Calculated properties

Within DFT-PBEsol, a Ni$_3$GeSe$_4$(1 0 0) slab (I$\bar{4}$2m) (film thickness 5.4 Å) is found to have a specific surface energy of 0.50 J/m².
A tin atom occupying a germanium lattice site (site 2 of 2) in La$_5$Ge$_2$Te (Fmmm) (substitution level 1/8) was studied in MACE-MPA-0 (machine-learned potential), where its energy of substitution equals 0.26 eV.
Within vdW-DF2, a Si$_3$Ge$_2$Sn(0 1 0) slab (Cm) (6.0 Å thick hydrogen-passivated film) is found to have an electron affinity of 3.57 eV.
Within DFT-HSE06, La$_4$InTe$_3$ (I4/mmm) is found to have an electronic density of states near the Fermi level (within about 0.2 eV) of 0.313 states/eV per atom.
Within DFT-PBEsol, a Mn$_3$B$_2$(1 0 1) slab (P4/mbm) (film thickness 7.7 Å) is found to have an average nearest-neighbor distance ⟨d$_{NN}$⟩ of 1.977 Å, a film thickness measured between the outermost atomic centers of 7.007 Å and a smallest interatomic separation of 1.780 Å.
An iridium atom occupying a magnesium lattice site in lithium niobate-type magnesium titanate (substitution level 1/8) was studied in MS0, where its net μ$_{spin}$ per cell equals 0.999 μB and its largest local spin magnetic moment μ$_{spin}$ equals 0.141 μB.
An oxygen atom occupying a nitrogen lattice site (site 3 of 8) in ordered Ga$_{0.625}$Al$_{0.375}$N (R3m) (4.17% O doping) was studied in DFT-PBEsol (remark: doubtful), where its net μ$_{spin}$ per cell equals 0.094 μB and its largest local spin magnetic moment μ$_{spin}$ equals 0.002 μB.
a Co$_3$Ga$_2$Al(1 1 0) slab (P4/mmm) (film thickness 8.0 Å) was studied in DFT-PBEsol, where its electronic density of states near the Fermi level (within about 0.2 eV) equals 0.792 states/eV per atom.
The neutral nickel vacancy in CaLaPt$_2$Ni$_6$B$_2$ (P6/mmm) (relative to the pure elements, supercell of 36 atoms) was studied in DFT-HSE06 (remark: doubtful: it includes the strain energy of another functional's geometry), where its ΔE$_f$ equals 1.92 eV.
Cd$_2$Al$_7$GeAs$_8$S$_2$ (Cm) (dopants on mutually distant sites) was studied in optB88-vdW, where its largest local spin magnetic moment μ$_{spin}$ equals 0.001 μB.
Within DFT-PBEsol, a neutral C interstitial in Nb2WMo (P4/mmm) (32-atom cell) is found to have an electronic density of states near the Fermi level (within about 0.4 eV) of 0.603 states/eV per atom.
The neutral indium vacancy in ordered In$_{0.25}$Al$_{0.75}$P$_{0.75}$As$_{0.25}$ (R3m) (relative to the pure elements, supercell of 32 atoms) was studied in BLYP (remark: doubtful: it includes the strain energy of another functional's geometry), where its ΔE$_f$ equals 2.77 eV.
A manganese atom occupying a rhodium lattice site in RhTeBr (P3m1) (substitution level 1/9) was studied in BEEF-vdW, where its energy of substitution equals 0.11 eV.
A neutral V vacancy (site 2 of 4) in V15Ru (Pm-3m) (32-atom cell) was studied in r²SCAN+SOC, where its electronic density of states near the Fermi level (within about 0.4 eV) equals 1.341 states/eV per atom.
Within DFT-r2SCAN, an iodine atom occupying a tellurium lattice site (site 3 of 3) in Sr$_2$GeTe$_4$ (Ama2) (substitution level 1/16) is found to have an energy of substitution of -0.05 eV.
Within HSE12s, a (110) film of Sn3AsTe2 (about 12 Å thick (on the ordered crystal's own axes), with Ti for the outermost Sn) is found to have a net spin moment of 0.23 μB per atom.
Ti2Si3Nb2C7 (Cm) was studied in DFT-r2SCAN, where its a-axis length equals 5.602 Å, its unit-cell edge length b equals 3.234 Å and its c-axis length equals 19.04 Å.
Within SevenNet-l3i5 (machine-learned potential), SrMgTiPt2 (I-4m2) is found to have a Voigt–Reuss–Hill shear modulus of 19.37 GPa, a Hill-averaged Young's modulus of 53.72 GPa, an elastic stiffness coefficient c$_{11}$ of 99.23 GPa, an elastic stiffness coefficient c$_{12}$ of 63.57 GPa, an elastic stiffness coefficient c$_{13}$ of 69.75 GPa and an elastic stiffness coefficient c$_{33}$ of 107.3 GPa.
Within WC, the (11$\bar{2}$0) face of barium nitride hydride (Ba$_2$NH) (P$\bar{3}$m1) (film thickness 7.7 Å) (remark: doubtful: it includes the strain energy of another functional's geometry) is found to have a specific surface energy of 0.48 J/m².
Within DFT-HSE06, a nitrogen atom occupying a sulfur lattice site (next to 2 Cd and 2 Hg) in ordered Cd$_{0.5}$Hg$_{0.25}$Zn$_{0.25}$S (P$\bar{4}$m2) (substitution level 1/16) is found to have a calculated largest energy gap near the Fermi level of 1.493 eV and a calculated energy separation between the highest filled and lowest empty states of 0.000 eV.
CoNi3 (Imm2) was studied in MEAM (force field), where its Voigt–Reuss–Hill shear modulus equals 94.33 GPa, its Hill-averaged Young's modulus equals 245.1 GPa, its Poisson's ratio ν$_H$ in the Hill approximation equals 0.299, its aggregate compressional wave velocity V$_P$ equals 6.089 km/s, its polycrystalline transverse sound velocity equals 3.261 km/s and its Debye temperature (elastic) equals 487.6 K.
Within SevenNet-0 (machine-learned potential), BaCaPb2Sn4O12 (P4/mmm) is found to have a volume per atom of 14.1 Å^3/atom.
TiPdGe (P63mc) was studied in DFT-PBEsol, where its volume per atom equals 15.6 Å^3/atom. When TiPdGe (P-62m) is measured, the volume is 15.52 Å³/atom (293 K, diffraction).
Within DFT-r2SCAN, a Rb$_2$KAt$_3$(11$\bar{2}$0) slab (P$\bar{3}$m1) (film thickness 5.2 Å) is found to have a specific surface energy of 0.16 J/m².